hexagonal GeSb4Te7, Pb-for-Sb substitution (Pb_Sb) (site 2 of 2), 1 out of 16 | LDA (remark: doubtful: it includes the strain energy of another functional's geometry) | energy of substitution -0.36 eV
BiSbSe2I2 (P21/m), sheet, 1 layer | PBE+D3(BJ) | average nearest-neighbor distance 2.911 angstrom | out-of-plane distance between the outermost atoms 7.265 angstrom | unit-cell parameter a 4.171 angstrom | unit-cell parameter b 12.12 angstrom
orthorhombic ordered Pt2Ge0.5Si0.5 (Cmmm) | PBE | density of states N(E) averaged over approximately EF ± 0.4 eV 0.277 states/eV per atom
trigonal ordered Ge0.375Si0.625 (P3m1), neutral Ge interstitial (Ge_i), in the silicon-rich limit, using a cell of 32 atoms | r2SCAN (remark: doubtful: it includes the strain energy of another functional's geometry) | formation energy E_f 3.35 eV
(110)-oriented tetragonal ordered PbS0.5Se0.5 surface (P4/mmm), 8.9 Å thick | HSE03 | theoretical lowest direct bandgap 1.011 eV; vs measured: bulk PbS0.5Se0.5 (alloy, Fm-3m): band gap = 0.33 eV (300 K)
3R-GaSe, sheet, number of layers: 3 | HSE06+D4 | E_vac − E_VBM 5.78 eV; vs measured: GaSe (P-6m2): ionisation energy = 5.4 eV (ultraviolet photoemission in ultrahigh vacuum)
Ni3Al4 (C2/m), (001) surface, 13.7 Å film | RPBE | E_vac − EF 4.28 eV
zincblende InSb | r²SCAN+D4 | volume per atom 34.8 Å^3/atom; vs measured: volume = 34.12 Å³/atom (diffraction)
(001)-oriented monoclinic Hg3O2Cl2 surface (P21/c), 9.6 Å thick | PBE (remark: doubtful: the cells may differ in a second way, such as a distortion that only some of them made, so their differences needn't come from the stated change) | E_vac − E_VBM 6.96 eV
InAlP2 (P-4m2), Cd substituting for Al, 1 in 8 | PBE (remark: doubtful) | energy of substitution 1.76 eV
trigonal TiSnSe4 (P3m1), Sb-for-Sn substitution (Sb_Sn), 1 out of 4 | PBE+D3(BJ) | theoretical energy separation between the highest filled and lowest empty states 0.000 eV
orthorhombic ReP3 (Pnma) | PET-OMAD-S (machine-learned potential) | volume per atom 15.3 Å^3/atom